With PBEsol, we obtain for neutral antisite nickel on the platinum sublattice (Ni_Pt) in intermetallic FePtPd₃Ni₃ in P-4m2 (32-atom simulation cell) a D(E) averaged from about 0.4 eV below to about 0.4 eV above EF of 1.232 states/eV per atom, a DOS spin polarization near EF of -51.37 %, a total spin magnetic moment of the cell of 25.89 Bohr magnetons and a highest spin moment of any atom of 3.175 Bohr magnetons.

Calculations on the barium magnesium gold germanide Ba₂MgAu₄Ge₃ in P-4m2 with PBEsol yield a D(E) averaged from about 0.4 eV below to about 0.4 eV above EF of 0.443 states/eV per atom.

Calculations on substitutional zinc on the palladium site (Zn_Pd) (4-fold site) in intermetallic La₂Pd₃IrSn₄ in C222 (1-in-9 replacement) with r2SCAN yield a D(E) averaged from about 0.4 eV below to about 0.4 eV above EF of 0.525 states/eV per atom.

Calculations on substitutional indium on the gold site (In_Au) (next to 8 Au and 2 Zn) in intermetallic BaAu₁₁Zn in C2/m (dopant: In, 4.55%) with HSE06 yield a D(E) averaged from about 0.4 eV below to about 0.4 eV above EF of 0.236 states/eV per atom.

Calculations on a neutral carbon self-interstitial (Cᵢ) in nickel indium carbide Ni₆In₂C in Fm-3m (36-atom simulation cell) with optB88-vdW yield a D(E) averaged from about 0.4 eV below to about 0.4 eV above EF of 0.570 states/eV per atom.

With HISS, we obtain for substitutional tin on the indium site (Sn_In) in intermetallic Mg₂La₃In in C2/m (1-in-4 replacement) a D(E) averaged from about 0.4 eV below to about 0.4 eV above EF of 0.726 states/eV per atom.

Calculations on monoclinic double perovskite Sr₂CoWO₆ with PBEsol yield a D(E) averaged from about 0.4 eV below to about 0.4 eV above EF of 0.339 states/eV per atom, a DOS spin polarization near EF of -87.15 % and a highest spin moment of any atom of 2.562 Bohr magnetons. When it is measured, the ordered moment is 2.35 μB (powder, for Co, 4 K, neutron diffraction).

Calculations on the hafnium zirconium niobium nitride Hf₃Zr₃NbN₇ in Cm with v2-sregTM yield a D(E) averaged from about 0.4 eV below to about 0.4 eV above EF of 0.329 states/eV per atom.

Calculations on Ba1 Fe1 Na2 O8 V2 in P-3m1 with PBEsol yield a D(E) averaged from about 0.4 eV below to about 0.4 eV above EF of 0.245 states/eV per atom, a DOS spin polarization near EF of -99.99 % and a highest spin moment of any atom of 3.529 Bohr magnetons.

With r2SCAN, we obtain for substitutional nickel on the copper site (Ni_Cu) (site 4 of 5) in intermetallic CoCu₇ in P2/m (1-in-28 replacement) a D(E) averaged from about 0.4 eV below to about 0.4 eV above EF of 0.426 states/eV per atom, a DOS spin polarization near EF of -32.25 %, a total spin magnetic moment of the cell of 7.509 Bohr magnetons and a highest spin moment of any atom of 1.881 Bohr magnetons.

Calculations on the hafnium vanadium gallium nitride HfVGaN in P-3m1 with PBEsol yield a D(E) averaged from about 0.4 eV below to about 0.4 eV above EF of 0.533 states/eV per atom.

With PBEsol, we obtain for neutral antisite lanthanum on the indium sublattice (La_In) in intermetallic MgLaZn₂In in I-4m2 (25-atom simulation cell) a D(E) averaged from about 0.4 eV below to about 0.4 eV above EF of 0.538 states/eV per atom.

Calculations on intermetallic TaW₅Mo₂ in Pbam with PBEsol yield a D(E) averaged from about 0.4 eV below to about 0.4 eV above EF of 0.463 states/eV per atom.

With r²SCAN+SOC, we obtain for substitutional hafnium on the titanium site (Hf_Ti) in Ge1 Si2 Ti3 Zr3 in P31m (1-in-9 replacement) a D(E) averaged from about 0.4 eV below to about 0.4 eV above EF of 0.671 states/eV per atom.

With PBEsol, we obtain for a neutral vacant potassium site (Va_K) in potassium zirconium tantalum oxide K₂ZrTaO₆ in Fm-3m (30-atom simulation cell) a D(E) averaged from about 0.4 eV below to about 0.4 eV above EF of 0.572 states/eV per atom.

With rVV10, we obtain for intermetallic Ta₂Fe₃Sn in P6₃/mmc a D(E) averaged from about 0.4 eV below to about 0.4 eV above EF of 0.994 states/eV per atom, a DOS spin polarization near EF of 9.56 % and a highest spin moment of any atom of 1.689 Bohr magnetons.

With PBEsol, we obtain for substitutional gold on the copper site (Au_Cu) in lithium copper rhodium oxide Li₂CuRhO₄ in P2/m (1-in-4 replacement) a D(E) averaged from about 0.4 eV below to about 0.4 eV above EF of 0.431 states/eV per atom, a DOS spin polarization near EF of -11.74 %, a total spin magnetic moment of the cell of 3.752 Bohr magnetons and a highest spin moment of any atom of 0.458 Bohr magnetons.

With PBEsol, we obtain for substitutional indium on the tin site (In_Sn) in intermetallic La₉AlSn₂ in P4/mmm (1-in-4 replacement) a D(E) averaged from about 0.4 eV below to about 0.4 eV above EF of 1.173 states/eV per atom.

Calculations on ordered Sc₃AsSe₀.₅S₀.₅ in Pm with r2SCAN yield a D(E) averaged from about 0.4 eV below to about 0.4 eV above EF of 0.624 states/eV per atom and an energy relative to the composition-weighted average of Sc₃AsSe and Sc₃AsS in their P21/m forms of 4.633 meV atom⁻¹.

Calculations on neutral antisite molybdenum on the niobium sublattice (Mo_Nb) in zirconium niobium molybdenum nitride ZrNbMoN₃ in P-3m1 (48-atom simulation cell) with PBEsol yield a D(E) averaged from about 0.4 eV below to about 0.4 eV above EF of 0.402 states/eV per atom.

With LDA, we obtain for TiAl3-type VPt₃ a D(E) averaged from about 0.4 eV below to about 0.4 eV above EF of 0.971 states/eV per atom, a DOS spin polarization near EF of 11.99 % and a highest spin moment of any atom of 0.373 Bohr magnetons. Experiment gives VPt3 (phase not stated) an ordered moment of 1 μB (for V, 1.7 K, atomically ordered).

With r²SCAN+rVV10, we obtain for neutral antisite cobalt on the boron sublattice (Co_B) (site 2 of 2) in magnesium scandium cobalt boride MgScCo₄B₄ in P4/mmm (40-atom simulation cell) a D(E) averaged from about 0.4 eV below to about 0.4 eV above EF of 0.479 states/eV per atom.

Calculations on a neutral Mg vacancy in MgZrPdAg in F-43m (32-atom cell) with r²SCAN+D3(BJ) yield a D(E) averaged from about 0.4 eV below to about 0.4 eV above EF of 0.655 states/eV per atom.

With MS0, we obtain for L12 Ni₃Al a D(E) averaged from about 0.4 eV below to about 0.4 eV above EF of 0.445 states/eV per atom, a DOS spin polarization near EF of -45.73 % and a highest spin moment of any atom of 0.387 Bohr magnetons. Experiment gives it an ordered moment of 0.075 μB (cubic Cu3Au type (L1_2), for Ni, magnetisation).